vdW-DF-cx predicts that InGaNAs (Pmm2, no. 25) has a density of electronic states g(E) within roughly 0.4 eV on either side of the Fermi level of 0.143 states/eV per atom.
r2SCANh predicts that β-cobalt tetraborate (spins antiparallel between neighbouring (001) planes) has a theoretical band gap of 3.9 eV.
AM05 predicts that Cu3In (Fm-3m, no. 225) has a formation enthalpy of 0.0 eV per atom.
MACE-MPA-0 (machine-learned potential) gives CaInSn (P6_3/mmc, no. 194) (P = 2 GPa) a mean atomic volume of 27 Å3/atom.
HSE06 hybrid DFT gives AuScBrI3 (P1, no. 1) a theoretical band gap of 3.0 eV.
DFT (PBEsol) predicts that MoMn2Al5 (I4/mmm, no. 139) has a mean atomic volume of 14 Å3/atom.
G0W0+BSE gives GaSF (P3m1, no. 156) (P = 2 GPa) a BSE refractive index at 589 nm of 2.094.
r2SCAN meta-GGA predicts that BaMgAgGa (R3m) (at 6 GPa) has a lattice constant a of 4.579 angstrom, a lattice parameter c of 16.47 angstrom, a mass density of 5.651 g/cm^3, an average nearest-neighbor distance of 2.815 angstrom, a minimum first-shell distance around Ag of 2.681 angstrom and a longest Ag bond length in the first coordination shell of 2.842 angstrom.
In experiments on Mn2B (I4/mcm), the volume is 9.29 Å³/atom (diffraction). DFT (PBEsol) predicts that dimanganese boride (I4/mcm, no. 140) has a mean atomic volume of 9 Å3/atom.
BEEF-vdW predicts that MnCu2 (P2_1/m, no. 11) has a total magnetic moment per atom of 0.0 Bohr magnetons per atom.
LAK gives In3Al3P5Sb (P3m1, no. 156) a median photon energy hν for optical transitions of 4.908 eV.
DFT (PBEsol) predicts that RbIn2TiCl6 (R3, no. 146) has a mean atomic volume of 30 Å3/atom.